When triclinic BiCu2Br6 in P-1 is calculated with r²SCAN+U+rVV10, the net magnetic moment μ is 0.00 μ_B/atom.

When rhombohedral Ag6TiF12 in R-3 is calculated with DFT-r2SCAN, the net magnetic moment μ is 0.11 μ_B/atom.

We ran DFT-r2SCAN on hexagonal CaSc5In3 in P63/mcm and found that its net magnetic moment μ is 0.20 μ_B/atom.

We ran r²SCAN+U+rVV10 on monoclinic MnICl in P21/c and found that its net magnetic moment μ is 0.00 μ_B/atom.

When Cu2O(SO4) in C2/m is calculated with DFT-r2SCAN, the net magnetic moment μ is 0.00 μ_B/atom. When CuS0.5O2.5 (alloy, C2/m) is measured, the saturation moment per atom is 0.0575 μB (along b, 1.5 K, neutron diffraction).

We ran DFT-r2SCAN on tetragonal HfNi12Al3 in P4/mmm and found that its net magnetic moment μ is 0.15 μ_B/atom.

We ran r²SCAN+rVV10 on rhombohedral K4Pu3TiTe8 in R-3m and found that its net magnetic moment μ is 1.00 μ_B/atom.

We ran r²SCAN+rVV10 on Gd4CCl6 in Pbam and found that its net magnetic moment μ is 0.00 μ_B/atom.

We ran DFT-r2SCAN on tetragonal Cr2MnCo in P4mm and found that its net magnetic moment μ is 1.02 μ_B/atom.

When CsCrSn2Br8 in P-1 is calculated with r²SCAN+U+rVV10, the net magnetic moment μ is 0.00 μ_B/atom.

We ran r²SCAN+rVV10 on rhombohedral Y7MnCl12 in R-3 and found that its net magnetic moment μ is 0.00 μ_B/atom.

We ran DFT-r2SCAN on tetragonal Mn3GeN in I4/mcm and found that its net magnetic moment μ is 0.65 μ_B/atom. In experiments on Mn3GeN (I4/mcm), the saturation moment per atom is 0.158 μB (T4 tetragonal, approximate, extrapolated to 0 K and infinite field).

We ran r²SCAN+U on orthorhombic LiNiRhO4 in Imma and found that its net magnetic moment μ is 0.00 μ_B/atom.

When trigonal TlPu2I6 in P-31m is calculated with r²SCAN+rVV10, the net magnetic moment μ is 1.22 μ_B/atom.

When cubic AlPuF6 in Fm-3m is calculated with r²SCAN+U, the net magnetic moment μ is 0.62 μ_B/atom.

When rhombohedral SrOsCl6 in R-3m is calculated with r²SCAN+rVV10, the net magnetic moment μ is 0.00 μ_B/atom.